DFT results

compound; symmetry; system; method; remark; result; lab value
tetragonal AsBa2Cs2Sb; P4mm; -; PBEsol; -; largest normal-mode wavenumber at the simulation cell's Brillouin-zone center 122.3 cm^-1; -
tetragonal Na2S4SiZn; I-4; -; r2SCAN; -; volume per atom 22 Å³/atom; -
CuNCO; P21/m; -; r2SCAN+D3(BJ); -; "crystal density 3.427 g cm⁻³; mean NN distance 1.359 Å; unit cell dimension a 3.279 Å; b-axis length 5.461 Å; length of lattice vector c 5.713 Å; β angle of the conventional unit cell 90.55 degrees"; -
orthorhombic Al2NP; Pmn2_1; +1.5% biaxial strain in the (001) plane; LDA; -; computed minimum vertical band gap 0.183 eV; -
As2Se3; C2/m; -1.5% uniaxial strain along [010], other dimensions held; MACE-MPA-0+D3(BJ) (machine-learned potential); -; "energy difference ΔE with respect to the unstrained lattice 1.448 meV atom⁻¹; longitudinal stress in uniaxial tension (+) or compression (−) -1.306 GPa"; -
trigonal AsBaIn; P3m1; -; PBEsol; -; volume per atom 32 Å³/atom; -
orthorhombic Cl3Cs2FH2; Fmm2; +2.4% uniaxial strain along [100], other dimensions held; r2SCAN; without LO-TO splitting; highest-frequency Γ mode without LO–TO splitting 2846 cm^-1; -
cubic K (potassium); Im-3m; -1% biaxial strain in the (001) plane; r2SCAN; -; room-temperature resistivity 3 μΩ cm; unstrained K (bcc, Im-3m): resistivity = 6.3 μΩ cm (273 K, limit for highest purity, annealed)
trigonal AsB6P2Sb3; P3m1; -1.6% biaxial strain in the (10-10) plane; HSE06; -; volume per atom 15 Å³/atom; -
rhombohedral F6NiPt; R-3; -; r2SCAN; -; "crystal density 6.423 g cm⁻³; mean NN distance 1.955 Å; length of lattice vector c 13.64 Å; mean separation ⟨d⟩ between platinum and its 6 closest neighbors 1.951 Å; mean separation ⟨d⟩ between nickel and its 6 closest neighbors 1.982 Å"; density = 6.35 g/cm³ (LiSbF6 type, powder), a = 4.93, c = 13.68 Å (diffraction)
orthorhombic V2N (divanadium nitride); Pnnm; -; HSEsol; without LO-TO splitting; highest-frequency Γ mode without LO–TO splitting 703 cm^-1; -
monoclinic F6HgPdTl2; C2/m; -; SevenNet-l3i5 (machine-learned potential); -; formation energy -1.6 eV atom⁻¹; -